DFT results

MACE-MPA-0 (machine-learned potential) run on tetragonal FeCo3PtNi3 [P-4m2] (remark: without LO-TO splitting) finished: ω_max(Γ) = 236 cm-1
DFT (PBEsol) run on alpha-GeTe finished: shear modulus (VRH average) = 33.25 GPa, Hill Young's modulus EH = 79.58 GPa, elastic tensor component C11 = 106.5 GPa, elastic tensor component C12 = 18.14 GPa, elastic tensor component C13 = 25.58 GPa; vs observed: shear modulus = 23.4 GPa (ultrasonic pulse-echo time of flight), Young's modulus = 58.5 GPa (rhombohedral, ceramic, 300 K, derived from ultrasonic sound velocities)
DFT (PBE) run on cubic MnPtAs [F-43m] finished: formation energy = -0.29 eV atom⁻¹
DFT (PBE) run on rhombohedral LaCuSbCl [R3m] finished: me* = 1.36 m0
DFT (r2SCAN) run on monoclinic Ge3C [C2/m] (remark: without LO-TO splitting) finished: ω_max(Γ) = 848 cm-1
RPBE run on tetragonal ordered Ba0.5Sr0.5ZrO3 [I-42m] finished: calculated band-gap energy = 3.67 eV
AM05 run on Ta2W3C2N3 [Pm] finished: formation energy = -0.78 eV atom⁻¹
vdW-DF-cx run on monoclinic ScAl3O6 [Cm], under biaxial strain of +3.6% in the (100) plane finished: harmonic mean of the directional hole effective masses = 3.680 m0
AM05 run on tetragonal ordered ZnS0.5Se0.5 [P-4m2] finished: polycrystalline transverse sound velocity = 2.408 km s⁻¹, Debye temperature from elastic constants = 293.0 K
r2SCAN+rVV10 run on monoclinic Ni3Cd3Te4 [Pm], under biaxial strain of -2.4% in the (010) plane finished: D(E) averaged from about 0.2 eV below to about 0.2 eV above EF = 0.464 states/eV per atom
DFT (PBEsol) run on TiMoN2 [C2/m], +0.8% biaxial strain in the (100) plane finished: a = 9.754 Å, lattice parameter b = 5.703 Å, unit-cell edge length c = 5.581 Å, density ρ = 7.353 g cm⁻³, mean distance to the closest neighbouring atom = 2.138 Å, min. N–1NN distance = 2.123 Å
PET-OMat-S (machine-learned potential) run on WMoSi4 [P2], +1% biaxial strain in the (001) plane finished: strain energy = 3.632 meV/atom, average in-plane stress (σxx + σyy)/2 (tensile > 0) = 4.278 GPa
EAM (force field) run on AuNi3 [Pmmm] (remark: without LO-TO splitting) finished: ω_max(Γ) = 260 cm-1
DFT (PBE) run on tetragonal ordered Zn0.8Cd0.2Se0.2Te0.8 [P4mm] finished: density ρ = 5.107 g cm⁻³, mean distance to the closest neighbouring atom = 2.808 Å, a = 3.984 Å, unit-cell edge length c = 19.73 Å, avg. NN distance at the Cd site (5 neighbors) = 3.070 Å
Tersoff (force field) run on trigonal ordered Ge0.875Si0.125 [P3m1], under uniaxial strain of -2.25% in the [11-20] direction finished: average volume per atom = 22.0 Å^3/atom
BLYP run on tetragonal Ni2PCl [P-4m2] finished: average volume per atom = 17.2 Å^3/atom
EAM (force field) run on tetragonal TiCoAgAl [P4mm], under biaxial strain of -1.2% in the (001) plane (remark: doubtful: it relaxed to a cell whose proportions differ from the given one's by over 8%) finished: strain energy = 1.607 meV/atom, average in-plane stress (σxx + σyy)/2 (tensile > 0) = -1.406 GPa
DFT (PBE) run on hexagonal Ta2Nb2VMoN6 [P-6], under uniaxial strain of +1% in the [0001] direction finished: D(E) averaged from about 0.4 eV below to about 0.4 eV above EF = 0.362 states/eV per atom
DFT (PBEsol) run on orthorhombic Ta2O5 [Pmm2], under uniaxial strain of -3.6% in the [010] direction finished: average volume per atom = 12.1 Å^3/atom; vs observed: unstrained Ta2O5 (Pmmm): volume = 12.73 Å³/atom (diffraction)
SevenNet-0 (machine-learned potential) run on WMn3Co4P4 [Pm], +1.5% biaxial strain in the (100) plane finished: average volume per atom = 11.6 Å^3/atom
MACE-MPA-0 (machine-learned potential) run on CoZnO2 [P-6m2] (remark: without LO-TO splitting) finished: ω_max(Γ) = 401 cm-1
DFT (r2SCAN) run on rhombohedral ordered Mg0.5Cd0.5SnO3 [R3] finished: harmonic mean of the directional hole effective masses = 2.369 m0
PET-MAD-S 1.6 (machine-learned potential) run on hexagonal WSi2, under biaxial strain of -1% in the (11-20) plane finished: lowest zone-center optical phonon frequency (negative if imaginary) = 153.4 cm-1
MS2 run on orthorhombic Ag5In [Pmm2] (remark: doubtful: it includes the strain energy of another functional's geometry) finished: formation energy = -0.02 eV atom⁻¹
LAK run on trigonal LuScO3 [P3m1] (remark: doubtful: the cell is unstable against strain in DFT) finished: bulk modulus B = 171 GPa
DFT (PBEsol) run on rhombohedral CSi7 [R3m] finished: D(E) averaged from about 0.2 eV below to about 0.2 eV above EF = 0.089 states/eV per atom
DFT (PBE) run on Ge2BiSb3Te8 [Cm] finished: average volume per atom = 31.0 Å^3/atom
PBE+D3(BJ) run on GaAl2As3 [I-4m2] finished: calculated band-gap energy = 1.27 eV
DFT (r2SCAN) run on orthorhombic MgZn2Te3 [Imm2], under biaxial strain of +1% in the (001) plane finished: a = 4.437 Å, lattice parameter b = 13.36 Å, unit-cell edge length c = 6.179 Å, density ρ = 4.878 g cm⁻³, mean distance to the closest neighbouring atom = 2.677 Å, min. Mg–1NN distance = 2.777 Å
DFT (PBE) run on NaNO2 [Imm2], +1% uniaxial strain along [010] (remark: without LO-TO splitting) finished: ω_max(Γ) = 1315 cm-1; vs observed: unstrained NaNO2 (ferroelectric, Imm2): highest zone-centre phonon = 1320 cm⁻¹ (298 K, nu1 internal mode, A1; only TO frequencies listed)
PET-MAD-S 1.6 (machine-learned potential) run on Cs3HBr2 [P-6m2] finished: shear modulus (VRH average) = 4.16 GPa, Hill Young's modulus EH = 11.05 GPa, elastic tensor component C11 = 13.68 GPa, elastic tensor component C12 = 7.55 GPa, elastic tensor component C13 = 7.46 GPa, elastic tensor component C33 = 28.06 GPa
DFT (PBEsol) run on orthorhombic ordered Ge0.5Si0.5O2 [C222_1] finished: a = 7.076 Å, lattice parameter b = 7.080 Å, unit-cell edge length c = 7.014 Å, density ρ = 3.114 g cm⁻³, mean distance to the closest neighbouring atom = 1.649 Å